Calculated properties

LuAlTa2Se8 (Cm); PET-MAD-S 1.6 (machine-learned potential); V/N 26.4 Å³/atom
Cs2SiF6 (Fm-3m); r²SCAN+D3(BJ)-ATM; V/N 19.2 Å³/atom [measured: volume = 19.52 Å³/atom (diffraction)]
AsBrNaY (P4/mmm), -3% isotropic strain within the (001) plane; PBEsol; V/N 23.2 Å³/atom
W2Mo2SeS7 (Cm), +3% biaxial strain in the (100) plane; PBE+D3(BJ); V/N 18.5 Å³/atom
NbP (P63/mmc), started as NiAs type; PET-OMat-S (machine-learned potential); V/N 16.1 Å³/atom
Pb2HfZrO6 (P4/mmm); LDA; V/N 13.7 Å³/atom
Cr2F12K3Rb (P-4m2); PBE+U; V/N 17.0 Å³/atom
Hf5AlSiC3 (R3m); PBEsol; V/N 15.0 Å³/atom
Au2GeInLa2 (P3m1); PBE; V/N 25.5 Å³/atom
Al2C3Zr5 (R-3m), -0.5% isotropic strain within the (0001) plane; PET-MAD-S 1.6 (machine-learned potential); V/N 16.4 Å³/atom
AuInNa2P2 (P-4m2); PET-OMAD-S (machine-learned potential); V/N 21.0 Å³/atom
Co6LuSn6 (P6/mmm); PBE; V/N 16.4 Å³/atom
LaO2Rb (R-3m), at 10 GPa; PET-OMat-S (machine-learned potential); V/N 20.6 Å³/atom [measured: LaO2Rb (R-3m) at ambient pressure: volume = 19.82 Å³/atom (diffraction)]
C2SiTa2Ti (I4mm); MACE-MPA-0 (machine-learned potential); V/N 13.5 Å³/atom
Ge2PdPt (Pmc2_1); MACE-MPA-0 (machine-learned potential); V/N 16.6 Å³/atom
Ga2InO6Sc (Cm); SevenNet-0+D3(BJ) (machine-learned potential); V/N 12.2 Å³/atom
NaCl-type CdTe; SCAN; V/N 27.6 Å³/atom [measured: CdTe (F-43m): volume = 34.01 Å³/atom (diffraction)]
Ag2Au (P-3m1); PBEsol; V/N 16.7 Å³/atom
FeCo3 (C2/m); PBE; V/N 11.1 Å³/atom
Nb3VC2N2 (Cm); PBEsol; V/N 10.4 Å³/atom
Al3B5C (Amm2), -1.5% isotropic strain within the (001) plane; PBE; V/N 8.5 Å³/atom
GaN2Y (P4/mmm); rSCAN; V/N 12.6 Å³/atom
BGa2P3 (Imm2); MACE-MPA-0 (machine-learned potential); V/N 17.5 Å³/atom
ordered InP0.875As0.125 (R3), [0001] axis strained uniaxially by -1.2%; r²SCAN; V/N 23.7 Å³/atom